Computed values

When La2ScAl3O9 (Cmmm) is calculated with DFT (r2SCAN), the electron effective mass is 0.95 m_e. When Zn2SiO4 (#122) (+3.6% uniaxial strain along [001]) is calculated with DFT-PBE, the electron effective mass is 0.32 m_e. When tetragonal BiOBr (P4/nmm) (-0.75% uniaxial strain along [100]) is calculated with DFT (LDA), the electron effective mass is 0.38 m_e. When cubic perovskite PbSnO3 (Pm-3m) is calculated with TPSS, the electron effective mass is 0.24 m_e. When MgZn2S3 (P3m1) is calculated with DFT-PBEsol, the electron effective mass is 0.19 m_e. When zinc-blende SiGe is calculated with SCAN, the electron effective mass is 0.27 m_e. We ran DFT (r2SCAN) on MnSe2O6 (P21/c) (+3% uniaxial strain along [001], other dimensions held) (remark: doubtful) and found that its electron effective mass is 1.15 m_e. We ran DFT-PBE on Na3AgS2 (Ibam) and found that its electron effective mass is 0.40 m_e. When Mg2BaP2 (#164) (+1.5% biaxial strain in the (0001) plane) is calculated with DFT (r2SCAN), the electron effective mass is 0.40 m_e. We ran DFT (r2SCAN) on MgMnSeTe (Pmm2) and found that its electron effective mass is 0.48 m_e. We ran DFT (r2SCAN) on ZrHfO4 (#166) and found that its electron effective mass is 0.93 m_e. When Ga6In2Se5S3 (#156) (+1.6% uniaxial strain along [11-20], other dimensions held) is calculated with PBE+D3(BJ), the electron effective mass is 0.12 m_e. We ran GFN1-xTB (tight binding) on NaCl-type AgCl and found that its electron effective mass is 0.74 m_e. In experiments on it, the electron mass is 0.3988 m_e (cyclotron resonance). When Sn3SeO6 (P-1) (-1.6% biaxial strain in the (001) plane) is calculated with DFT (LDA), the electron effective mass is 0.69 m_e. We ran DFT-PBEsol on a two-dimensional crystal of In2TeSe (+2% biaxial strain in its plane) and found that its electron effective mass is 0.40 m_e. We ran rev-vdW-DF2 on H (#65) and found that its electron effective mass is 0.84 m_e. We ran DFT (r2SCAN) on Cs2LiInCl6 (R-3m) (+1.6% biaxial strain in the (0001) plane) and found that its electron effective mass is 0.85 m_e. We ran LDA+U on SnTiMg4O8 (#10) (remark: doubtful) and found that its electron effective mass is 1.74 m_e. We ran DFT-PBEsol on SnHf2SiO8 (#71) and found that its electron effective mass is 0.37 m_e. When Ga2AlPAs2 (Imm2) (-0.5% biaxial strain in the (001) plane) is calculated with RPBE, the electron effective mass is 0.07 m_e. We ran DFT-PBE on Al8PAs7 (Pm) and found that its electron effective mass is 0.32 m_e. When AgNaKI3 (#25) is calculated with DFT-PBE, the electron effective mass is 0.30 m_e. When AlB3N4 (#44) (at 2 GPa) is calculated with PBEsol+D3(BJ), the electron effective mass is 0.56 m_e. We ran LDA+SOC on a two-dimensional crystal of Ge2SeTe (+1% uniaxial strain in its plane, at right angles to a shortest lattice vector) and found that its electron effective mass is 0.60 m_e.